Simulation summary

According to GGA-PBEsol, WTa2Ru5 (Fmm2) (remark: without LO-TO splitting) has a highest phonon wavenumber at q = 0 (without LO–TO splitting) of 249 cm-1.

According to MACE-MPA-0 (machine-learned potential), ordered Mg0.2Hg0.8S0.2Te0.8 (Imm2) (uniaxial [001] strain of -3%, laterally clamped) (remark: without LO-TO splitting) has a highest phonon wavenumber at q = 0 (without LO–TO splitting) of 273 cm-1.

According to r²SCAN, normal spinel magnesium aluminium oxide (+2% strain applied along the [110] axis) (remark: without LO-TO splitting) has a highest phonon wavenumber at q = 0 (without LO–TO splitting) of 762 cm-1. Experiment gives unstrained MgAl2O4 (cubic spinel, Fd-3m) a highest zone-centre phonon of 768 cm⁻¹ (single crystal, confocal Raman).

At the r²SCAN level, L21 Co2FeSi ((001) plane strained biaxially by +2.25%) (remark: without LO-TO splitting) shows a highest phonon wavenumber at q = 0 (without LO–TO splitting) of 324 cm-1.

According to r²SCAN, Sr2ScO3Cl (P4/nmm) (remark: without LO-TO splitting) has a highest phonon wavenumber at q = 0 (without LO–TO splitting) of 660 cm-1.

According to r²SCAN, Cu2CdHfSe2Te2 (Fmm2) (+1% biaxial strain parallel to (001), zero out-of-plane strain) (remark: without LO-TO splitting) has a highest phonon wavenumber at q = 0 (without LO–TO splitting) of 223 cm-1.

According to SevenNet-0 (machine-learned potential), ordered CuIn0.5Ga0.5Se2 (I-4) (+1% strain applied along the [110] axis) (remark: without LO-TO splitting) has a highest phonon wavenumber at q = 0 (without LO–TO splitting) of 206 cm-1.

At the rVV10 level, Fe2Ga2S5 (P-3m1) (remark: not the ground state; without LO-TO splitting) shows a highest phonon wavenumber at q = 0 (without LO–TO splitting) of 380 cm-1.

At the r²SCAN level, Mn5As (Cmmm) (at the lattice parameters of Co5As) (remark: doubtful; without LO-TO splitting) shows a highest phonon wavenumber at q = 0 (without LO–TO splitting) of 337 cm-1.

At the EAM (force field) level, Co4CuAgAl2 (Cmmm) (remark: without LO-TO splitting) shows a highest phonon wavenumber at q = 0 (without LO–TO splitting) of 325 cm-1.

According to PET-MAD-S 1.6 (machine-learned potential), Cu2SnSTeSe (P21) (remark: without LO-TO splitting) has a highest phonon wavenumber at q = 0 (without LO–TO splitting) of 271 cm-1.

At the PET-OMAD-S (machine-learned potential) level, ZrNbV4 (F-43m) (+0.5% strain applied along the [111] axis) (remark: without LO-TO splitting) shows a highest phonon wavenumber at q = 0 (without LO–TO splitting) of 319 cm-1.

According to GGA-PBEsol, ordered Mg0.25Cd0.25Zn0.5Te (R3m) (remark: without LO-TO splitting) has a highest phonon wavenumber at q = 0 (without LO–TO splitting) of 272 cm-1.

At the PET-OMat-S (machine-learned potential) level, cubic barium silicide ((001) plane strained biaxially by +2.4%) (remark: without LO-TO splitting) shows a highest phonon wavenumber at q = 0 (without LO–TO splitting) of 321 cm-1. Measurements on BaSi2 (orthorhombic, Pnma) find a highest zone-centre phonon of 486 cm⁻¹ (film, Raman microscopy).

At the rVV10 level, boron monophosphide (P-6m2) (-3% strain applied along the [1-100] axis) (remark: without LO-TO splitting) shows a highest phonon wavenumber at q = 0 (without LO–TO splitting) of 1006 cm-1. Experimentally, unstrained BP (zinc blende, F-43m) has a highest zone-centre phonon of 794 cm⁻¹ (300 K, Raman scattering).

According to GGA-PBEsol, ordered SrZn1.5Cd0.5O3 (C2) (remark: without LO-TO splitting) has a highest phonon wavenumber at q = 0 (without LO–TO splitting) of 614 cm-1.

According to r²SCAN, GdCuOSe (P4/nmm) (+2.25% strain applied along the [100] axis) (remark: without LO-TO splitting) has a highest phonon wavenumber at q = 0 (without LO–TO splitting) of 494 cm-1.

According to GGA-PBEsol, Na3TeO3F3 (R3) (remark: without LO-TO splitting) has a highest phonon wavenumber at q = 0 (without LO–TO splitting) of 761 cm-1.

At the PBE0 level, LaAlSe2 (P21) (on the lattice of LaGaSe2) (remark: without LO-TO splitting) shows a highest phonon wavenumber at q = 0 (without LO–TO splitting) of 323 cm-1.

At the PET-OMAD-S (machine-learned potential) level, Cu2CdSnS2Se2 (C2) (+1.5% biaxial strain parallel to (001), zero out-of-plane strain) (remark: without LO-TO splitting) shows a highest phonon wavenumber at q = 0 (without LO–TO splitting) of 299 cm-1.

According to GGA-PBEsol, Ga3SbS3 (Cm) (remark: without LO-TO splitting) has a highest phonon wavenumber at q = 0 (without LO–TO splitting) of 380 cm-1.

According to GGA-PBEsol, ordered Sc0.5Al0.5N (P3m1) (-1.5% strain applied along the [11-20] axis) (remark: without LO-TO splitting) has a highest phonon wavenumber at q = 0 (without LO–TO splitting) of 669 cm-1.

According to PET-MAD-S 1.6 (machine-learned potential), TlZnRhI6 (P312) (remark: without LO-TO splitting) has a highest phonon wavenumber at q = 0 (without LO–TO splitting) of 197 cm-1.

According to r²SCAN, K2SrMgBi2 (P-4m2) (remark: without LO-TO splitting) has a highest phonon wavenumber at q = 0 (without LO–TO splitting) of 180 cm-1.

At the GGA-PBEsol level, Lu2CuAl3 (Cm) (remark: without LO-TO splitting) shows a highest phonon wavenumber at q = 0 (without LO–TO splitting) of 369 cm-1.

At the HSE level, Zr2CO (R-3m) (remark: without LO-TO splitting) shows a highest phonon wavenumber at q = 0 (without LO–TO splitting) of 653 cm-1.

At the GGA-PBEsol level, SnSiO4 (I-4) (+4.5% biaxial strain in the (001) plane) (remark: without LO-TO splitting) shows a highest phonon wavenumber at q = 0 (without LO–TO splitting) of 942 cm-1.

At the GGA-PBEsol level, NbCuZn (P-6m2) (remark: without LO-TO splitting) shows a highest phonon wavenumber at q = 0 (without LO–TO splitting) of 256 cm-1.

According to r²SCAN, AgCuCl6 (R-3) (remark: without LO-TO splitting) has a highest phonon wavenumber at q = 0 (without LO–TO splitting) of 287 cm-1.

At the r²SCAN level, Ca2ZrFeO6 (Fm-3m) (at the lattice parameters of Ba2ZrFeO6) (remark: without LO-TO splitting) shows a highest phonon wavenumber at q = 0 (without LO–TO splitting) of 727 cm-1.

According to GGA-PBEsol, MgTlBiCl6 (P312) (remark: without LO-TO splitting) has a highest phonon wavenumber at q = 0 (without LO–TO splitting) of 272 cm-1.

According to optB88-vdW, dimercury diiodide (I4/mmm) (remark: without LO-TO splitting) has a highest phonon wavenumber at q = 0 (without LO–TO splitting) of 199 cm-1. Experimentally, it has a highest zone-centre phonon of 194 cm⁻¹ (Raman and infrared spectroscopy).